Computed values

When Co$_2$SrBaO$_6$ (P$\bar{6}$m2, #187) is calculated with r²SCAN+U shifted to the HSE06 gap, the refractive index at 589 nm (across c) is 2.38 and the refractive index at 589 nm (along c) is 2.77. When NpCdF$_6$ (R$\bar{3}$, #148) is calculated with r²SCAN shifted to the HSE06 gap, the refractive index at 589 nm (across c) is 1.49 and the refractive index at 589 nm (along c) is 1.51. We ran r²SCAN shifted to the HSE06 gap on PbLi$_4$GeO$_6$ (C2, #5) and found that its refractive index at 589 nm (nearly perpendicular to the ab plane) is 1.89, its refractive index at 589 nm (at 4° from a) is 1.99 and its refractive index at 589 nm (along b) is 2.00. Experimentally, TeO2 (Pbca) has a refractive index of 2.18 (tellurite, orthorhombic, at 671 nm). When beta-TeO2 (Pbca) is calculated with r²SCAN+rVV10 shifted to the HSE06 gap, the refractive index at 589 nm (along a) is 2.32, the refractive index at 589 nm (along b) is 2.26 and the refractive index at 589 nm (along c) is 2.01. We ran r²SCAN shifted to the HSE06 gap on KCrH4 (P-1) and found that its refractive index at 589 nm (at 27° from b) is 1.73, its refractive index at 589 nm (at 52° from c) is 1.83 and its refractive index at 589 nm (at 7° from a) is 2.00. When C$_{16}$H$_{12}$N$_4$O$_{22}$Rb$_2$U (P$\bar{1}$, #2) is calculated with r²SCAN+U shifted to the HSE06 gap, the refractive index at 589 nm (at 25° from a) is 1.57, the refractive index at 589 nm (at 23° from b) is 1.73 and the refractive index at 589 nm (at 20° from c) is 1.80. When tetragonal BaFe2O5Sm (No. 123) is calculated with r²SCAN+U shifted to the HSE06 gap, the refractive index at 589 nm (across c) is 2.35 and the refractive index at 589 nm (along c) is 0.88. When C$_{12}$H$_{26}$N$_6$O$_8$ (P$\bar{1}$, #2) is calculated with r²SCAN+rVV10 shifted to the HSE06 gap, the refractive index at 589 nm (at 52° from a) is 1.49, the refractive index at 589 nm (at 48° from c) is 1.66 and the refractive index at 589 nm (at 34° from b) is 1.74. We ran r²SCAN+rVV10 shifted to the HSE06 gap on Ra$_2$NCl (R$\bar{3}$m, #166) and found that its refractive index at 589 nm (across c) is 2.39 and its refractive index at 589 nm (along c) is 2.34. We ran r²SCAN+U+rVV10 shifted to the HSE06 gap on Mg2CoBr6 (P-31m) and found that its refractive index at 589 nm (across c) is 1.93 and its refractive index at 589 nm (along c) is 1.90. When RbCeCdS3 (Cmcm) is calculated with r²SCAN+rVV10 shifted to the HSE06 gap, the refractive index at 589 nm (along a) is 2.10, the refractive index at 589 nm (along b) is 1.99 and the refractive index at 589 nm (along c) is 2.08. When GaRa$_2$GeN (P2$_1$/m, #11) is calculated with r²SCAN+rVV10 shifted to the HSE06 gap, the refractive index at 589 nm (along b) is 3.08, the refractive index at 589 nm (along c) is 3.15 and the refractive index at 589 nm (perpendicular to the bc plane) is 3.65. When PbTlIrH$_6$ (P3m1, #156) is calculated with r²SCAN shifted to the HSE06 gap, the refractive index at 589 nm (across c) is 2.86 and the refractive index at 589 nm (along c) is 2.66. Experimentally, PbZr0.5Ti0.5O3 (alloy, P4mm) has a refractive index of 2.54 (film, ellipsometry at 633 nm). When PZT 50/50 (R3, #146) is calculated with r²SCAN shifted to the HSE06 gap, the refractive index at 589 nm (across c) is 2.48 and the refractive index at 589 nm (along c) is 2.39. When yavapaiite-type BaHfP$_2$O$_8$ is calculated with r²SCAN shifted to the HSE06 gap, the refractive index at 589 nm (along b) is 1.66, the refractive index at 589 nm (at 29° from a) is 1.67 and the refractive index at 589 nm (at 32° from c) is 1.70. We ran r²SCAN shifted to the HSE06 gap on CdLa$_2$GeO$_6$ (R$\bar{3}$, #148) and found that its refractive index at 589 nm (across c) is 2.13 and its refractive index at 589 nm (along c) is 2.06.